First-principles data

formula	space group	system	theory	calculated band gap [eV]	experiment
CuNiPTe<sub>2</sub>	Cmc2<sub>1</sub>	in the PtCuPTe<sub>2</sub> lattice	r2SCAN	0.00	-
SrBaB<sub>2</sub>F<sub>10</sub>	Imm2	-	SG4	7.17	-
LaSO	Cmce	-	GW (G₀W₀@HSE06)	3.33	band gap = 2.56 eV (powder, diffuse reflectance)
carbon dioxide	P6<sub>2</sub>22	-	HSE06	8.67	-